DFT results

When FePtAl2 [P4/mmm, No. 123] is calculated with HSE12s, the lowest zone-center optical phonon frequency (negative if imaginary) is 145.3 cm-1.
When Hf4MoIr3 [I4/mmm] is calculated with rev-vdW-DF2, the average volume per atom is 17.3 Å³/atom.
We ran r²SCAN on In2YAl2N5 [I-4m2] and found that its average volume per atom is 13.8 Å³/atom.
When Fe2Ni3Ge [P-3m1] (at 3 GPa) is calculated with GGA-PBEsol, the average volume per atom is 11.0 Å³/atom.
We ran DFT-LDA on Bi2O3 [P31c, No. 159] and found that its theoretical band gap is 1.48 eV. Experimentally, Bi2O3 (phase not stated) has a band gap of 2.8 eV (n-type electrode).
When AgAlS2 [P3m1, No. 156] (+1.5% shear strain between [1-100] and [0001]) is calculated with PET-OMat-S (machine-learned potential), the energy difference ΔE with respect to the unstrained lattice is 0.212 meV per atom and the shearing stress (τ) is 0.256 GPa.
When MnMoO4 [P4/nbm] is calculated with GGA-PBEsol (remark: not the ground state; doubtful: the gap is so narrow that the bands may be inverted), the hole effective mass mh* harmonically averaged over directions is 0.676 m0.
When NbPdSi [Pnma] (+2.4% biaxial strain in the (010) plane) is calculated with GGA-PBEsol, the average volume per atom is 15.1 Å³/atom.
When MgGa2SnN4 [Fmm2, No. 42] is calculated with HSE, the average volume per atom is 12.5 Å³/atom.
When MnRu2Ga [R-3m, No. 166] (+1.5% biaxial strain in the (10-10) plane) is calculated with HSE, the theoretical band gap is 0.00 eV.
We ran HSE on RhCoPtAl [Pmmm] (spins 120° spiral) and found that its theoretical band gap is 0.00 eV.
When La2Co17 [R-3m] is calculated with HSE (remark: doubtful: it includes the strain energy of another functional's geometry), the ΔEf is -0.06 eV atom⁻¹.
We ran GGA-PBEsol on CuO [R3m, No. 160] (+0.8% biaxial strain in the (0001) plane) and found that its average volume per atom is 11.1 Å³/atom. As measured, unstrained CuO (C2/c) has a volume of 10.13 Å³/atom (diffraction).
When Hf4Pd4TlInSb2 [I-4, No. 82] is calculated with MN12-SX, the theoretical min. direct gap is 0.660 eV.
We ran HSE on Nb3WSi2C6 [P3m1, No. 156] (+3% shear strain between [11-20] and [0001]) and found that its theoretical band gap is 0.00 eV.
We ran DFT-LDA on ScGe3BiTe6 [R3m, No. 160] (at 2 GPa) and found that its average volume per atom is 27.1 Å³/atom.
We ran mBJ on MgZnC [P42/mmc, No. 131] and found that its median optical transition energy E_med is 4.575 eV.
When ErSb2O4Cl [P4/mmm, No. 123] is calculated with r²SCAN, the ΔEf is -2.14 eV atom⁻¹.
When RuMoN2 [R-3m, No. 166] (on the lattice of TiMoN2) is calculated with r²SCAN, the mean nearest-neighbour (NN) spacing is 2.135 Å and the mean distance d_avg of the 6 nearest atoms from the Ru site is 2.129 Å.
We ran optB86b-vdW on Nb3Ru2Mo2 [R-3m] and found that its D(E) averaged from about 0.2 eV below to about 0.2 eV above EF is 0.953 states/eV per atom.
When 87R-SiC [R3m, No. 160] is calculated with HSE, the a-axis lattice constant is 3.074 Å, the cell parameter along the c axis is 218.7 Å, the density ρ is 3.238 g/cc, the mean nearest-neighbour (NN) spacing is 1.882 Å, the shortest center-to-vertex distance in the Si coordination polyhedron is 1.881 Å and the d_max from Si to its first coordination shell is 1.890 Å. Measurements on it find a = 3.08, c = 219.1 Å (87R). Measurements on SiC (2H, P63mc) find a density of 3.214 g/cm³.
We ran HSE06+D3(BJ) on PtV2Se6 [C2/m, No. 12] (spins alternating (010) planes) and found that its maximum site-projected spin moment is 1.579 μ_B.
We ran GGA-PBEsol on ScGa2Al2 [I4/mmm, No. 139] and found that its elastic stiffness c11 is 94.63 GPa, its elastic stiffness c12 is 97.70 GPa, its elastic stiffness c13 is 57.02 GPa, its elastic stiffness c33 is 139.0 GPa and its elastic stiffness c44 is -7.17 GPa.
When Fr2CuCl5 [P4/mmm] (-1.5% biaxial strain in the (001) plane) is calculated with r²SCAN, the D(E) averaged from about 0.2 eV below to about 0.2 eV above EF is 0.341 states/eV per atom, the spin polarization near the Fermi level is 59.06 %, the energy difference ΔE with respect to the unstrained lattice is 1.250 meV per atom and the mean biaxial stress (tension positive) is -0.210 GPa.
We ran GGA-PBEsol on ordered KAlS1.5Te0.5 [C2, No. 5] and found that its lowest zone-center optical phonon frequency (negative if imaginary) is 47.98 cm-1, its average high-frequency dielectric constant is 4.457 and its orientationally averaged refractive index in the long-wavelength limit is 2.111.
When Co2NiAl5 [I4mm] is calculated with r²SCAN, the average volume per atom is 12.3 Å³/atom.
When AuSnSb [F-43m, No. 216] is calculated with GGA-PBEsol (remark: doubtful), the D(E) averaged from about 0.2 eV below to about 0.2 eV above EF is 0.344 states/eV per atom.
We ran MACE-MPA-0 (machine-learned potential) on Sc3Pd2Zn3Ga [P-6] and found that its ΔEf is -0.64 eV atom⁻¹.
When Rh2Pd3 [R-3m, No. 166] is calculated with mBEEF, the D(E) averaged from about 0.2 eV below to about 0.2 eV above EF is 1.571 states/eV per atom.
When TiRu4Al3 [P4/mmm] is calculated with MS2, the ΔEf is -0.74 eV atom⁻¹.
We ran r²SCAN on Ti2Ru7 [Fmmm, No. 69] (+1.5% uniaxial strain along [001]) and found that its theoretical band gap is 0.00 eV.
We ran PBEsol+U on GdCo2Ge2 [I4/mmm, No. 139] (remark: not the ground state) and found that its D(E) averaged from about 0.2 eV below to about 0.2 eV above EF is 0.685 states/eV per atom, its spin polarization near the Fermi level is 12.81 % and its maximum site-projected spin moment is 7.076 μ_B.